Calculated properties

Formula & Space group & observed & Theory & Result \\
\hline
Au3La & Cmcm, #63 & - & r2SCAN & D_calc 13.54 g/cm³; crystal binding energy relative to isolated atoms 4.32 eV per atom; DOS at the Fermi level 0.39 per eV per atom \\
NaOH (caustic soda) & P4122, #91 & NaOH (P21/m): volume = 10.98 Å³/atom (diffraction) & PBE & volume per atom 12.7 Å^3/atom \\